DFT results

r2SCAN run on BaSr2Te3 [P-3m1] (remark: without LO-TO splitting) finished: highest zone-center phonon frequency = 151 cm⁻¹
HSE03 run on LaMnFePb₂ [I4̄m2] (remark: not the ground state) finished: density of states within about 0.2 eV of the Fermi level = 0.403 states/eV per atom, spin polarisation near the Fermi level = -29.31 %, largest spin moment on one atom = 4.404 μB
r2SCAN run on CdZn₅Se₆ [R3m] finished: formation energy = -0.82 eV per atom
r2SCAN run on CSi2 [I-4m2] finished: density = 2.896 g/cm³, mean distance to the nearest neighbour = 1.995 Å, lattice constant a = 3.301 Å, lattice constant c = 14.35 Å, mean distance from the C site to its 4 nearest neighbours = 1.946 Å
GFN1-xTB (tight binding) run on Sn₇C [P4̄3m] (remark: without LO-TO splitting) finished: highest zone-center phonon frequency = 484 cm⁻¹
r2SCAN run on PbB₂SnO₆ [R3̄], +3% [0001] uniaxial strain finished: static dielectric constant = 15.3
SCAN run on BaMgSe₂ [P6₃/mmc] finished: formation energy = -1.77 eV per atom
HSE06 run on hexagonal LiO [P63/mmc] finished: computed band gap = 4.23 eV [measured: optical gap = 3.0 eV (powder, 295 K, UV/Vis diffuse reflectance)]